Calculations on TmSc₄Ag₅ [#123] with r2SCAN yield a volume of 20.4 Å³ per atom.
With HSE06, with r2SCAN's spin-orbit correction, we obtain for ilmenite-type MgSnO₃ (wavelength: 213, thickness: 1200, diameter: 40, bias: 3, gap: HSE06, bands: semilocal, electron mobility: 85) (remark: with an input set by hand) a calculated band gap in the photodiode of 4.51 eV.
With AMSET without the carriers' screening of phonons (r2SCAN's bands fitted to HSE06's, with spin-orbit coupling), we obtain for CuZn₂AlTe₄ [#121] a mobility of holes at 900 K by AMSET of 26 cm²/(V s), a peak power factor with holes at 900 K by AMSET of 21.5 μW/(cm K²), a Seebeck coefficient with 10¹⁹ holes per cm³ at 900 K by AMSET of 432 μV/K, a peak figure of merit with holes at 900 K for an assumed lattice of 1.07, a mobility of holes at 900 K by AMSET along the second-best axis of 25 cm²/(V s) and a rate at which polar phonons scatter holes in the pure crystal at 900 K of 106.5 per ps.
With r2SCAN, with HSE06's ε∞, we obtain for Al₃CrO₆ [#146] a static dielectric constant of 10.1.
Calculations on Hf₂GeAs₃ [#115] with r2SCAN yield a bulk modulus of 121 GPa.
Calculations on Li3V5O10 [P-1] with r2SCAN+U yield a density of 3.99 g/cm³ and an energy above competing phases of 57 meV/atom.
With r2SCAN, we obtain for the (30-31) surface of Sc3Al [P63/mmc] a work function of 3.45 eV.
With HSE06, we obtain for Zn₂SnSiP₄ [#82] a calculated least direct gap of 2.17 eV.
With r2SCAN+rVV10, we obtain for parkerite-type Ni₃Bi₂Se₂ a formation energy of -0.24 eV per atom.
With r2SCAN, we obtain for SrInBi [#129] a width of the hyperbolic range of photon energy of 0.00 eV, a chroma C* of 5, a lightness L* of 80, a redness a* of -1, a yellowness b* of -4 and a least plasma energy over polarisations of 2.58 eV.
Calculations on an Y₂Mo₃Si₄(302̄) slab [#14] with r2SCAN yield a surface energy of 1.96 J/m².
Calculations on UTcC₂ [#62] with r2SCAN yield a shear modulus of 135 GPa and a Young's modulus of 346 GPa.
Calculations on NaV(HAsO4)(AsO4) [Pc] with r2SCAN+U yield a volume of 11.7 Å³ per atom.
Calculations on the (01-12) surface of AgSbTe2 [R-3m] with r2SCAN+rVV10 yield a surface energy of 0.41 J/m².
Calculations on ScNbNi₂Sn₂ [#160] with phonons at Γ and the response to a field (r2SCAN) yield a static permittivity, as AMSET was given it of 26.7 and a polar phonon's effective energy of 33 meV.
Calculations on LiSrN [#131] with B3LYP yield a static dielectric constant of 11.6.
Calculations on CaZn2P2 [P-3m1] with r2SCAN yield a magnetic moment of 0.00 μB per atom.
Measurements on ZnO (Fm-3m) find a density of 6.91 g/cm³ (rock salt). Measurements on ZnO (P63mc) find a band gap of 3.28 eV (powder, 300 K, photoluminescence). Calculations on rock-salt ZnO [Fm-3m] with B3LYP yield a calculated least direct gap of 3.98 eV, a density of 6.70 g/cm³ and an energy above competing phases of 204 meV/atom.
Calculations on an YBiTe(101) slab [#129] with r2SCAN+rVV10 yield a surface energy of 0.69 J/m².
Calculations on Cu₂GaAlS₄ [#82] with r2SCAN yield a density of 3.95 g/cm³, an energy above competing phases of 1 meV/atom and a cohesive energy of 4.09 eV/atom.
With r2SCAN, we obtain for ScAg₂In [#225] a density of 8.14 g/cm³, an energy above competing phases of -34 meV/atom, a cohesive energy of 3.37 eV/atom and a states at Fermi level of 0.38 per eV per atom.
Calculations on InSnSb [#44] with r2SCAN yield a ratio of the second-greatest to the greatest of the three principal plasma energies of 0.96, a share of sunlight that a flat surface absorbs of 22 %, a transmittance of daylight through a film 200 nm thick of 0.00 %, a plasmonic quality −ε1/ε2 at 555 nm of 0.99, a reflectance at 555 nm of 77 % and a contrast of the reflectance between polarisations at 555 nm of 4 points.
Calculations on RbSrNb₂O₆ [#123] with r2SCAN, from the Fermi surface yield a mean plasma frequency of 3.66 eV.
With r2SCAN, we obtain for A-site-ordered perovskite TmCu₃Mn₄O₁₂ a shear modulus of 115 GPa and a Young's modulus of 296 GPa.
Calculations on Ba₄In₂N [#141] with r2SCAN, from the Fermi surface yield a mean plasma frequency of 1.59 eV.
Calculations on CsBi₅S₈ [#12] (wavelength: 450, thickness: 1500, diameter: 30, bias: 3, gap: HSE06, bands: hse06) with AMSET (on HSE06's bands) yield a mobility of electrons in the photodiode of 35.8 cm²/(V s) and a mobility of holes in the photodiode of 8.3 cm²/(V s).
Calculations on TiCuSi [#62] with linear response in r2SCAN yield an electron-phonon coupling λ of 0.27.
Calculations on a β-USi₂(112̄0) slab with r2SCAN yield a surface energy of 1.16 J/m².
Calculations on Ag₂HgSiSe₄ [#82] with r2SCAN yield a formation energy of -0.32 eV per atom.
With r2SCAN, we obtain for Ca₂InTaO₆ [#14] (window: 80 110) a strongest infrared line between 80 and 110 cm⁻¹ of 95 cm⁻¹, a strength of the strongest infrared line between 80 and 110 cm⁻¹ of 122 km/mol per formula unit, a strength per volume of all the infrared lines between 80 and 110 cm⁻¹ of 0.99 km/mol per Å³, a share of the strongest infrared line between 80 and 110 cm⁻¹ in the strength of all of 1 % and a highest vibration at Γ, without the longitudinal shift of 794 cm⁻¹.
Calculations on InAsO3 [Pnma] (temperature: 300) with Boltzmann equation in r2SCAN yield a mean lattice thermal conductivity in r2SCAN at 300 K of 8.14 W/(m K), a lattice thermal conductivity in its worst direction at 300 K by the Boltzmann equation in r2SCAN of 7.48 W/(m K), a ratio of the best direction's lattice thermal conductivity to the worst's at 300 K by the Boltzmann equation in r2SCAN of 1.15, a mean width of the phonons, as a share of their frequency, at 300 K by the Boltzmann equation in r2SCAN of 1.82 % and a share of the lattice thermal conductivity that is tunnelling between modes at 300 K by the Boltzmann equation in r2SCAN of 4.50 %.
With r2SCAN, we obtain for Y₂Sc₂O [#123] a spread of the superconducting gap over the Fermi surface in r2SCAN, with any correction for spin-orbit coupling of 73 %, a London penetration depth without defects in r2SCAN, with any correction for spin-orbit coupling of 73 nm, a coherence length without defects in r2SCAN, with any correction for spin-orbit coupling of 167 nm, a product of λ and the phonons' mean square energy in r2SCAN, with any correction for spin-orbit coupling of 165 meV² and a logarithmic mean energy of the phonons that couple in r2SCAN, with any correction for spin-orbit coupling of 13.8 meV.